Calculated properties

monoclinic K2UCl8 (C2/m, no. 12) by DFT-HSE06 -> computed band gap 1.49 eV
triclinic Ag4GeO4 (P-1, no. 2) by DFT-HSE06 -> computed band gap 0.98 eV
triclinic C14H10ClN3O4 (P-1, no. 2) by DFT-HSE06 -> computed band gap 2.29 eV
monoclinic Ba2CeF8 (C2/m, no. 12) by DFT-HSE06 -> computed band gap 4.05 eV
Cu4BrCl5 (Pmmn) by DFT-HSE06 -> computed band gap 0.30 eV
monoclinic CsGdNiS3 (P2_1/m, no. 11) by DFT-HSE06 -> computed band gap 1.07 eV
monoclinic CrPS4 (C2/m, no. 12) by GW (G0W0@r²SCAN) -> computed band gap 2.34 eV [measured: optical gap 1.4 eV (optical absorption edge)]
monoclinic NaCr(SO4)2 (C2/m, no. 12) by DFT-HSE06 -> computed band gap 4.90 eV